Q: What does SevenNet-l3i5 (machine-learned potential) give for cubic Co4ZrHf (space group F-43m) (remark: without LO-TO splitting)?
A: The highest zone-center phonon is 286 cm⁻¹.

Task: estimate the r2SCAN result for orthorhombic Mn6CrTi5 (space group Immm) (+1.5% uniaxial deformation along [010]).
Answer: longest distance from Ti to its first shell of neighbours 2.979 Å and mean transverse strain -0.349 %

Task: estimate the vdW-DF2 result for tetragonal YCuS2 (space group P-4m2).
Answer: volume 25.6 Å³ per atom
Measurements on YCuS2 (Pnma) find a volume of 21.06 Å³/atom (diffraction).

Task: estimate the r2SCAN result for In5GaAs3Sb3 (space group Pmm2) (remark: doubtful).
Answer: extinction coefficient at 589 nm 1.200

Q: What does LDA+SOC give for trigonal Sc3As2S (space group P-3m1)?
A: The density of states within about 0.2 eV of the Fermi level is 0.321 states/eV per atom.

Q: What does PBEsol give for trigonal Ac2NOCl (space group P3m1)?
A: The lowest optical phonon at the zone centre (negative if imaginary) is 83.27 cm⁻¹.

Q: What does HSE06 give for Zr2Mo2CrC5 (space group R3m) (-1% uniaxial strain along [0001]) (remark: doubtful: the average over energy may be far from the value at the Fermi level itself, and can even change the other way)?
A: The density of states within about 0.2 eV of the Fermi level is 0.161 states/eV per atom.

Q: What does rev-vdW-DF2 give for Sb4SSe3Te2 (space group R3m) (-3% biaxial strain in the (0001) plane)?
A: The energy relative to the unstrained cell is 13.99 meV/atom and the mean in-plane stress, positive in tension is -2.706 GPa.

Q: What does HSE06 give for trigonal Zn5Cd3S6Te2 (space group P3m1) ((0001) biaxial strain, ε = +1.6%)?
A: The theoretical band gap is 1.23 eV.

Task: estimate the LDA result for orthorhombic barium metaniobate (space group Pmma) ((010) biaxial strain, ε = +1.6%).
Answer: theoretical smallest direct gap 2.466 eV
Experimentally, unstrained BaNb2O6 (C2221) has a band gap of 3.84 eV (powder, diffuse reflectance).

Q: What does TM give for tetragonal Al4Ti3Ru (space group P4/mmm)?
A: The formation energy is -0.43 eV per atom.

Task: estimate the HSE06 result for monoclinic PtCoSe4 (space group P2/c).
Answer: density of states within about 0.4 eV of the Fermi level 0.245 states/eV per atom

Q: What does PET-OMat-S (machine-learned potential) give for Nb3C (space group Cmcm) (remark: without LO-TO splitting)?
A: The highest zone-center phonon is 442 cm⁻¹.

Q: What does MACE-MPA-0 (machine-learned potential) give for hexagonal Ni6MnMo (space group P-6m2)?
A: The formation energy is -0.09 eV per atom.

Q: What does HSE06+D3 give for α-carbon tetrafluoride (space group C2/c) (remark: doubtful: two programs disagree under rVV10)?
A: The volume is 13.4 Å³ per atom.
Experimentally, it has a volume of 13.28 Å³/atom (diffraction).

Q: What does LDA give for rhombohedral CB4Cl6O (space group R3m)?
A: The theoretical smallest direct gap is 3.860 eV.

Task: estimate the MACE-MPA-0 (machine-learned potential) result for PtAl2SnO6 (space group R3).
Answer: volume 10.7 Å³ per atom

Q: What does LDA give for Ti4Ni (space group I4/m) (remark: doubtful: the average over energy may be far from the value at the Fermi level itself, and can even change the other way)?
A: The density of states within about 0.2 eV of the Fermi level is 1.395 states/eV per atom.

Q: What does PBEsol give for trigonal CaSiSeO6 (space group P312)?
A: The electron effective mass is 0.63 electron masses.

Q: What does HSE03 give for trigonal MoTa2O6 (space group P-31m)?
A: The magnetic moment is 0.44 μB per atom.

Task: estimate the HSE06 result for tetragonal ReTa2 (space group I4/mmm) (in the unit cell of Ta2Cr).
Answer: density of states within about 0.2 eV of the Fermi level 0.262 states/eV per atom, mean Fermi velocity 9.363 10⁵ m/s, shear modulus (Hill average) 169.4 GPa, Young's modulus (Hill average) 434.7 GPa, elastic constant C11 606.5 GPa and elastic constant C12 203.9 GPa

Q: What does PBEsol give for trigonal Al6Eu2CaGe6 (space group P-31m) ((0001) biaxial strain, ε_∥ = -4.5%, ε_⊥ = 0)?
A: The magnetic moment is 0.92 μB per atom.

Task: estimate the MACE-MPA-0 (machine-learned potential) result for TiV2CrN4 (space group Imma) (Imma order with 62% unlike pairs).
Answer: bulk modulus 256 GPa

Task: estimate the rev-vdW-DF2 result for monoclinic H2MnO2 (space group C2/m) ((001) biaxial strain, ε = -2%).
Answer: largest spin moment on one atom 4.455 μB, energy relative to the unstrained cell 3.864 meV/atom and mean in-plane stress, positive in tension -3.239 GPa
Measurements on unstrained H2MnO2 (P-3m1) find an ordered moment of 4.95 μB (for Mn, at a low temperature).